Simulation summary

| crystal | space group | case | functional | result | measured |
|---|---|---|---|---|---|
| MgTiPt$_2$ | Fm$\bar{3}$m, no. 225 | - | GGA-PBEsol | formation energy per atom -0.83 eV atom⁻¹ | - |
| Ta$_2$Mn$_3$OsC | P4/mmm, no. 123 | - | r²SCAN | r.m.s. velocity on the Fermi surface 3.99 10⁵ m/s; ω$_p$↑² − ω$_p$↓² (↑ majority spin, ↓ minority spin) -4.3 eV² | - |
| InHBr$_2$ | Immm, no. 71 | - | r²SCAN | V/N 25.2 Å³/atom | - |
| Cd$_5$Te$_4$Cl$_2$ | P4$_2$/nmc, no. 137 | - | G0W0 with spin-orbit coupling | calculated VBM–CBM gap 1.85 eV | - |
| MgZn2N2 | P-3m1 | temperature: 300, grain: 50 | Boltzmann equation in PET-MAD (on a structure that the potential relaxed and DFT didn't) | isotropic average of the lattice thermal conductivity κ$_l$ at 300 K from MLP-based BTE calculations 6.40 W/(m·K); MLIP-BTE lattice thermal conductivity κ$_L$ in the best-conducting direction at 300 K 6.60 W/(m·K); phonon thermal conductivity κ$_{ph}$ in the direction where it is lowest, from the Boltzmann equation with an ML potential at 300 K 6.20 W/(m·K); ratio of maximum to minimum directional lattice thermal conductivity at 300 K from the Boltzmann transport equation with a machine learning interatomic potential 1.06; average isotopically pure lattice thermal conductivity at 300 K (BTE, machine-learning potential) 6.50 W/(m·K); MLIP-predicted mean relative line width of the phonon modes at 300 K from the Peierls-Boltzmann equation 3.9 % | - |
| xenotime-type lutetium arsenate | - | - | r²SCAN | optical permittivity ε$_{opt}$ 3.43; minimum optical phonon frequency at q = 0 94 1/cm; maximum phonon frequency ω$_{max}$ at Γ (with NAC) 942 1/cm | - |
| BaTi$_4$S$_8$ | R$\bar{3}$m, no. 166 | - | r²SCAN | r.m.s. velocity on the Fermi surface 3.47 10⁵ m/s; ω$_p$,mid/ω$_p$,min 6.6 | - |
| PdSiSe | P2$_1$3, no. 198 | - | r²SCAN | optical permittivity ε$_{opt}$ 24.29 | - |
| HgV2O6 | C2/m | - | r²SCAN | V/N 13.3 Å³/atom | HgV2O6 (Pbca): volume 11.69 Å³/atom (293 K, diffraction) |
| NbTe | Fm-3m | wavelength: 633, thickness: 10 | GGA-PBEsol | lowest plasma energy ħω_p over all polarisations 4.49 eV; reflectance at 633 nm 75 %; plasmonic quality factor −ε$_1$/ε$_2$ at 633 nm 1.26; color coordinate L* 86; a* 1; b* value 15 | - |
| Y$_5$PdTe$_4$ | I4/m, no. 87 | - | r²SCAN | formation energy per atom -1.40 eV atom⁻¹ | - |
| LaThBeSi3 | Imm2 | - | r²SCAN | ρ(300 K) for 8 nm × 8 nm wire from r2SCAN 25.1 μΩ-cm | - |